crystal, space group, case, functional, result, experiment
HgTe, #216, "(110) slab, d_slab = 4.6 Å", DFT (PBEsol), IP 5.01 eV, HgTe (F-43m): ionisation energy 5.5 eV (photoelectric threshold)
Pt, Fm-3m, "(001) surface, 9.9 Å film", r2SCAN meta-GGA, work function Φ 5.72 eV, Pt (Fm-3m): work function 5.3 eV (in vacuum)
MoSi2-type Hf2Cu, I4/mmm, -, r2SCAN meta-GGA, a 3.150 Å; lattice parameter c 11.15 Å, "a = 3.17, c = 11.133 Å (diffraction)"
Y₂Si₃N₄O₃ melilite, -, "(100) slab, d_slab = 3.8 Å", DFT (PBE), average nearest-neighbour interatomic distance 1.784 Å; slab thickness between the outermost nuclei 2.272 Å; minimum nearest-neighbour distance 1.642 Å, -
SnSi₂Ge₃, #119, "(100) slab, slab thickness 8.1 Å, H-passivated", DFT (PBEsol), IP 4.35 eV, -
Pt₈Ti, #139, -, DFT (PBE), volume per atom 15.5 Å3/atom, volume 14.96 Å³/atom (diffraction)
WNa₇, #200, -, DFT (PBE), mixing energy relative to Na and W in the Pm-3n structure 813.5 meV per atom, -
Zn₄SSe₂Te, #156, "(11-20) slab, d_slab = 10.2 Å", PET-MAD-S 1.6 (machine-learned potential), surface energy 0.31 J m-2, -